First-principles data

Q: What does GGA-PBE give for SiGe in R3̄m?
A: The cell volume per atom is 22.0 Å³/atom.

Task: estimate the rev-vdW-DF2 result for Ba2YNbO6 in Fm-3m (+1% biaxial strain in the (111) plane).
Answer: cell volume per atom 15.6 Å³/atom
Experiment gives unstrained Ba2YNbO6 (Fm-3m) a volume of 14.99 Å³/atom (diffraction).

Q: What does GGA-PBEsol give for NaSb in P4/mmm (+1% biaxial strain in the (001) plane)?
A: The cell volume per atom is 25.6 Å³/atom.
As measured, unstrained NaSb (P21/c) has a volume of 29.80 Å³/atom (diffraction).

Q: What does GGA-PBEsol give for ScInO₃ in Cm?
A: The average electron effective mass is 0.38 m₀.

Task: estimate the SevenNet-0 (machine-learned potential) result for Mg5ZnO6 in C2/m (-2% biaxial strain in the (001) plane).
Answer: cell volume per atom 9.5 Å³/atom

Q: What does r²SCAN give for B1 PbSe (-2% biaxial strain in the (001) plane) (remark: without LO-TO splitting)?
A: The highest optical phonon frequency at Γ is 62 cm⁻¹.
When unstrained PbSe (Fm-3m) is measured, the zone-centre TO phonon is 44 cm⁻¹ (300 K).

Q: What does GGA-PBEsol give for Hf₂SnGeO₈ in Cm?
A: The cell volume per atom is 13.5 Å³/atom.

Q: What does r²SCAN give for HfSiO₄ in P3̄m1?
A: The cell volume per atom is 22.1 Å³/atom.
In experiments on HfSiO4 (I41/amd), the volume is 10.73 Å³/atom (diffraction).